Calculated properties

| Compound | Space group | Case | expt. | Method | Remark | Result |
|---|---|---|---|---|---|---|
| Pt$_{4}$GeV | P$\bar{6}$m2, #187 | +2.4% biaxial strain in the (0001) plane | - | LAK | - | spin polarisation near the Fermi level 42.18 %; largest spin moment on one atom 1.669 μB |
| Ba2PrSbO6 | Fm-3m | +2.4% biaxial strain in the (110) plane | - | PBEsol | - | spin polarisation near the Fermi level 100 %; largest spin moment on one atom 1.807 μB; energy relative to the unstrained cell 11.33 meV/atom; mean in-plane stress, positive in tension 4.785 GPa |
| VNbTe$_{4}$ | - | sheet | - | LDA | - | spin polarisation near the Fermi level -3.52 %; largest spin moment on one atom 0.742 μB |
| SrMgMn$_{2}$O$_{5}$ | Pmmm, #47 | - | - | PBEsol | not the ground state; doubtful | spin polarisation near the Fermi level 19.76 % |
| VAlO$_{3}$ | R32, #155 | +1% biaxial strain in the (0001) plane | - | PBEsol | - | spin polarisation near the Fermi level 99.98 %; largest spin moment on one atom 1.825 μB; energy relative to the unstrained cell 2.340 meV/atom; mean in-plane stress, positive in tension 4.431 GPa |
| MnBN$_{2}$ | P$\bar{3}$m1, #164 | at 8 GPa | - | rev-vdW-DF2 | doubtful | spin polarisation near the Fermi level -34.18 %; largest spin moment on one atom 0.321 μB |
| HfTi2VS8 | P2/m | - | - | PBEsol | - | spin polarisation near the Fermi level 42.18 %; largest spin moment on one atom 0.800 μB |
| Li$_{3}$Ru$_{3}$PdO$_{8}$ | R$\bar{3}$m, #166 | on the lattice of Li3Fe3PdO8 | - | r2SCAN | - | spin polarisation near the Fermi level -87.85 %; largest spin moment on one atom 0.900 μB |
| Nb3VN4 | Pm-3m | - | - | PBE | doubtful | spin polarisation near the Fermi level 7.66 % |
| TiVO$_{4}$ | I$\bar{4}$m2, #119 | - | - | vdW-DF | doubtful: differences from other cells or methods may come from unequal k-meshes, smearings or other settings | spin polarisation near the Fermi level 98.62 % |
| MnPtSb | P-43m | - | MnPtSb (F-43m): ordered moment = 4.02 μB (for Mn, XMCD sum rules) | SCAN | - | spin polarisation near the Fermi level -9.63 %; largest spin moment on one atom 4.127 μB |
| lanthanum vanadite | Pm$\bar{3}$m, #221 | at 2 GPa | - | PBE | doubtful | spin polarisation near the Fermi level 86.08 % |
| Bi$_{2}$RuFeO$_{6}$ | R3, #146 | +1.2% biaxial strain in the (0001) plane | - | PBE | not the ground state; doubtful | spin polarisation near the Fermi level 32.82 % |
| H$_{2}$CoO$_{2}$ | P$\bar{3}$m1, #164 | -1.6% biaxial strain in the (0001) plane | - | rev-vdW-DF2 | - | spin polarisation near the Fermi level -99.88 %; largest spin moment on one atom 2.608 μB; energy relative to the unstrained cell 1.763 meV/atom; mean in-plane stress, positive in tension -2.673 GPa |
| Ru$_{3}$HgC | Pm$\bar{3}$m, #221 | -3% uniaxial strain along [110] | - | PBE | doubtful | spin polarisation near the Fermi level -21.84 %; largest spin moment on one atom 0.172 μB |
| BiRuO$_{3}$ | R3m, #160 | - | - | PBE | doubtful | spin polarisation near the Fermi level -45.74 % |